First-principles data

A (001) slab of moganite (SiO2) (13.7 Å thick layer) was studied in r²SCAN, where its surface energy equals 2.4 J m⁻². Experiment gives SiO2 (amorphous) a mean surface energy of 0.259 J/m² (296 K, surface in air, HF solution calorimetry).
an anti-NiAs-type NbN(10-10) slab (7.7 Å thick layer) was studied in rVV10, where its DOS near EF (about ±0.2 eV) equals 0.517 states/eV per atom.
Neutral H_{i} in tetragonal ZrHfGe2O8 [I-4, No. 82] (24-site supercell, all Δμ = 0 relative to the elemental phases) was studied in PBE, where its formation enthalpy equals 2.4 eV.
Within PBEsol, neutral Se_{Sb} (next to 1 Se and 5 Te) in a sheet of BiSb3Se3Te3 (cell size N_atoms = 20) (remark: doubtful) is found to have a WF of 5.4 eV.
Within PET-OMat-S (machine-learned potential), rhombohedral GaAlAsBi [R3m, No. 160] is found to have a formation enthalpy of -0.1 eV/atom.
monoclinic NbAs [Cc, No. 9] was studied in PBE, where its calculated E_gap equals 0.0 eV. Experiment gives NbAs (I41md) a band gap of 0 eV (a metal, no gap).
a trigonal SnGe2SeTe2(11-20) slab [P3m1, No. 156] (6.3 Å thick layer) was studied in PBE0@PBE, where its CBM depth below vacuum equals 3.8 eV.
a tetragonal InCr2(110) slab [I4/mmm, No. 139] (8.5 Å thick layer) was studied in LDA, where its WF equals 4.9 eV.
Bi_{Se} (site 3 of 3) in trigonal Mo2Se3Te [P3m1, No. 156] (biaxial ε∥ = -1.5% on (0001), doping level 1/12) was studied in PBE0 (remark: doubtful), where its cell spin magnetic moment equals 0.000 μ_B and its maximum local spin moment equals 0.000 μ_B.
Within PBEsol, neutral Pd_{Ni} in trigonal Ni2Pd [P-3m1, No. 164] (cell size N_atoms = 27) is found to have a DOS near EF (about ±0.4 eV) of 1.471 states/eV per atom, a spin polarization near the Fermi level of -61.11 %, a cell spin magnetic moment of 14.6 μ_B and a maximum local spin moment of 0.753 μ_B.
monoclinic SiGeN2O [P21, No. 4] was studied in MACE-MPA-0 (machine-learned potential), where its mean atomic volume equals 13 A^3/atom.
Within PBE, neutral V_{Sc} in rhombohedral AlInSc2N4 [R-3m, No. 166] (32-site supercell, all Δμ = 0 relative to the elemental phases) (remark: doubtful: it includes the strain energy of another functional's geometry) is found to have a formation enthalpy of 8.8 eV.